formula; space group; theory; bulk modulus B [GPa]; expt.
MoNbTa2S8; Pmm2, orthorhombic; r²SCAN+rVV10; 54; -
Pd5Fe; R32, rhombohedral; r²SCAN; 185; -
HgRb2F4; I4/mmm, tetragonal; r²SCAN; 38; -
Ga6Pd4Ca; P-6m2, hexagonal; r²SCAN; 111; -
Cs2Co(SO4)2·6H2O; P2_1/c, monoclinic; r²SCAN+U; 27; -
AlInPt4Y2; P-3m1, trigonal; r²SCAN; 137; -
Ti4SnPN2; P-6m2; r²SCAN; 175; -
GaInRh2Ba; P4/nmm, tetragonal; r²SCAN; 87; -
Mg2Si; Pnma; r²SCAN; 60; Mg2Si (Fm-3m): bulk modulus 55 GPa
VNi2AgS4; P-42m, tetragonal; r²SCAN; 40; -
V-phase Al5Cu6Mg2; -; r²SCAN; 113; -
Sc2AgAl9; P4/mmm; r²SCAN; 93; -